DFT results

| Crystal | Space group | Case | expt. | Method | Remark | Highest zone-center phonon frequency [cm⁻¹] |
|---|---|---|---|---|---|---|
| carbon dioxide-III | - | +0.75% biaxial strain in the (010) plane | CO2 (alpha-CO2 (cubic), Pa-3): highest zone-centre phonon = 2344 cm⁻¹ (film, 65 K, infrared transmission spectroscopy) | HSE06+D3 | without LO-TO splitting | 2452 |
| trigonal ordered LaCoZn₀.₅Cd₀.₅ | P3̄m1 | - | - | PBEsol | without LO-TO splitting | 220 |